DFT results

Calculations on C10H4F2O2Te [Pnma] with r2SCAN+rVV10 yield a ΔEf of -0.24 eV per atom. With r²SCAN, we obtain for Cu2HgGeSe3Te [Cm] a lattice parameter along the a axis of 8.354 angstrom, a unit-cell parameter b of 8.327 angstrom, a lattice constant c of 6.981 angstrom, a density of 6.466 g cm⁻³, an average nearest-neighbor distance of 2.467 angstrom and an angle β between the conventional lattice vectors a and c of 126.0 deg. Calculations on Ti2Rh2CoCuAl2 [P-4m2] with LDA yield a magnetization M of 0.11 Bohr magnetons per atom. With PBEsol, we obtain for TaTiCo6 [I4mm] a DOS near EF (about ±0.2 eV) of 1.306 states/eV per atom, a spin polarisation of the electronic states near the Fermi level of -19.36 % and a maximum local spin moment of 0.914 μ_B. Calculations on ytterbium oxysulfide [P-3m1] with r²SCAN (remark: 4f levels left out) yield an orientationally averaged effective hole mass (harmonic average) of 0.909 mₑ. With MS-PBEl, we obtain for Ge2H12B2N2 [P2_1/c] (at a pressure of 1 GPa) a calculated Eg of 4.12 eV. Calculations on Ag2ZrCl6 [R-3] with rev-vdW-DF2 yield an arithmetic mean of the Voigt and Reuss shear moduli of 6.89 GPa, an E_Hill of 18.79 GPa, an elastic stiffness coefficient c11 of 32.27 GPa, an elastic stiffness coefficient c12 of 20.81 GPa and an elastic stiffness coefficient c13 of 16.32 GPa. Calculations on MnNi7 [I4/mmm] with MEAM (force field) yield an elastic stiffness coefficient c44 of 111.6 GPa, a Poisson's ratio from the Hill-averaged bulk and shear moduli of 0.305, an aggregate compressional wave velocity VP of 5.789 km s⁻¹, a S-wave velocity of the polycrystalline material of 3.066 km s⁻¹ and an elastic Debye temperature θD of 457.4 K. Calculations on MgSn2O3 [C2/m] (-3% (001) biaxial strain) with HSE06+D3 yield a volume per atom of 15.8 Å^3/atom. With r²SCAN, we obtain for Mn5Ni6Al [Immm] a magnetization M of 2.01 Bohr magnetons per atom. Calculations on Hf2CoSi2 [C2/m] with r²SCAN yield a lattice parameter along the a axis of 9.745 angstrom, a unit-cell parameter b of 3.844 angstrom, a lattice constant c of 9.308 angstrom, a density of 10.24 g cm⁻³, an average nearest-neighbor distance of 2.436 angstrom and an angle β between the conventional lattice vectors a and c of 118.6 deg. Calculations on BaPb3 [R-3m] (+2.25% uniaxial deformation along [0001]) with r²SCAN yield a lattice parameter along the a axis of 7.354 angstrom, a lattice constant c of 26.69 angstrom, a density of 9.073 g cm⁻³, an average nearest-neighbor distance of 3.383 angstrom, a shortest bond length from Ba to its first coordination sphere of 3.677 angstrom and a longest center-to-vertex distance in the Ba coordination polyhedron of 3.799 angstrom. Experimentally, unstrained BaPb3 (Mg3In type, R-3m) has a density of 9.62 g/cm³ (single crystal, X-ray density, single-crystal X-ray diffraction). Experimentally, unstrained BaPb3 (hR9, R-3m) has a = 7.287, c = 25.77 Å. Calculations on Co2FeSi [Fm-3m] with HSE06 yield a DOS near EF (about ±0.2 eV) of 0.108 states/eV per atom, a spin polarisation of the electronic states near the Fermi level of 100 % and a maximum local spin moment of 3.212 μ_B. Experimentally, it has an ordered moment of 2.6 μB (L2_1 full Heusler, for Fe, 300 K, XMCD at L2). With PBEsol, we obtain for Zr3CoPd2Ge3 [Amm2] a volume per atom of 16.2 Å^3/atom. Calculations on a sheet of As2Se3 (+2.4% biaxial strain in its plane) with LDA yield an electron affinity χ of 4.87 eV. With rMS-RPBEl, we obtain for Pb2SnS3 [Pmmn] (+1% biaxial strain in the (001) plane) an energy relative to the unstrained structure of 1.868 meV atom⁻¹ and a mean in-plane stress σ∥ (positive = tensile) of 1.169 GPa. Calculations on BaSrTa2O6 [P4/mmm] with mBEEF yield a DOS near EF (about ±0.2 eV) of 0.244 states/eV per atom. With PET-OMat-S (machine-learned potential), we obtain for Zr2Ti2Ag [Cmmm] a ΔEf of 0.00 eV per atom. With r2SCAN+D3(BJ), we obtain for HfSnS3Se [Cm] a lattice parameter along the a axis of 13.63 angstrom, a unit-cell parameter b of 3.667 angstrom, a lattice constant c of 6.410 angstrom, a density of 5.518 g cm⁻³, an average nearest-neighbor distance of 2.557 angstrom and an angle β between the conventional lattice vectors a and c of 117.4 deg. With SCAN, we obtain for La2Cr2C3 [C2/m] (remark: doubtful: it includes the strain energy of another functional's geometry) a ΔEf of -0.28 eV per atom. Calculations on LiInPb2O6 [P-31m] with PBEsol+D3(BJ) yield a calculated Eg of 0.00 eV. Calculations on Al2Se5 [C2/m] (at 1.5 GPa) with HSE06+D3 yield a calculated Eg (direct) of 2.412 eV. With r²SCAN, we obtain for La2Ir3CuGa4 [P-4m2] (-2% (110) biaxial strain) a volume per atom of 18.8 Å^3/atom. With PBEsol+DMFT, we obtain for C15 TaV2 [Fd-3m] a long-time d-shell moment in the paramagnet (maximum over sites) of 0.219 μ_B, a largest instantaneous d-shell magnetic moment of 1.870 μ_B and a quasiparticle mass enhancement 1/Z of 1.166. With HSE06+D3, we obtain for Ga5Al3Se5S3 [P3m1] (+1.5% [1-100] uniaxial strain, lateral dimensions fixed) a calculated Eg of 1.85 eV. Calculations on GaB2N2Sb [Fmm2] with rev-vdW-DF2 (remark: doubtful: it relaxed to a cell whose proportions differ from the given one's by over 8%) yield a ΔEf of -0.11 eV per atom. With HSE06, we obtain for PtRhNiAl3 [P4mm] (+1.2% uniaxial strain along [110]) a DOS near EF (about ±0.2 eV) of 0.245 states/eV per atom, an energy relative to the unstrained structure of 1.277 meV atom⁻¹ and a uniaxial stress σ (positive in tension) of 2.492 GPa. Calculations on CeCdPO [R-3m] with MACE-MPA-0 (machine-learned potential) yield an elastic stiffness coefficient c44 of 26.79 GPa, a Poisson's ratio from the Hill-averaged bulk and shear moduli of 0.335, an aggregate compressional wave velocity VP of 4.416 km s⁻¹, a S-wave velocity of the polycrystalline material of 2.200 km s⁻¹ and an elastic Debye temperature θD of 271.9 K. With LDA, we obtain for iron disilicide [P6/mmm] a volume per atom of 12.4 Å^3/atom. When FeSi2 (P4/mmm) is measured, the volume is 12.47 Å³/atom (diffraction). Calculations on Ta2Sn2S7Se [P3m1] (at a pressure of 0.5 GPa) with r2SCAN+D3(BJ)-ATM+SOC yield a volume per atom of 21.4 Å^3/atom. Calculations on α-caesium lead iodide with MACE-MPA-0 (machine-learned potential) yield a volume per atom of 52.7 Å^3/atom. When CsPbI3 (Pnma) is measured, the volume is 44.51 Å³/atom (295 K, diffraction). Calculations on Cd2LuPt [Cmcm] (on the lattice of Cd2LaPt) with r²SCAN yield a DOS near EF (about ±0.2 eV) of 0.451 states/eV per atom.